When the B2Mo3(111) surface in No. 127 is calculated with r2SCAN meta-GGA, the work function is 4.8 eV. We ran r2SCAN meta-GGA on the Ga2LaPdPt(201) surface in No. 129 and found that its work function is 3.6 eV. We ran r2SCAN meta-GGA on the MgPdTe(100) surface in No. 216 and found that its work function is 4.1 eV. We ran r2SCAN meta-GGA on the Pt5SbSi(112) surface in No. 123 and found that its work function is 5.2 eV. We ran r2SCAN meta-GGA on the cubic BaNbO3(210) surface and found that its work function is 2.1 eV. We ran r2SCAN meta-GGA on the (103) surface of TbPtGe2 in Immm and found that its work function is 4.0 eV. We ran r2SCAN meta-GGA on the (100) surface of Ho2NiSi in P21/m (no spin) and found that its work function is 3.1 eV. When the gold(110) surface is calculated with r2SCAN meta-GGA, the work function is 5.0 eV. In the lab, the (110) surface of Au (Fm-3m) shows a work function of 5.37 eV (fcc, (110) face). When the RhZr5(201) surface in No. 63 is calculated with r2SCAN meta-GGA, the work function is 3.5 eV. We ran r2SCAN+rVV10 on the O4PdSb(110) surface in No. 109 and found that its work function is 6.9 eV. We ran r2SCAN meta-GGA on the (102) surface of Ho3AlC3 in Pmma and found that its work function is 2.8 eV. We ran r2SCAN meta-GGA on the (001) surface of SrPd3P2 in C2/m and found that its work function is 2.1 eV.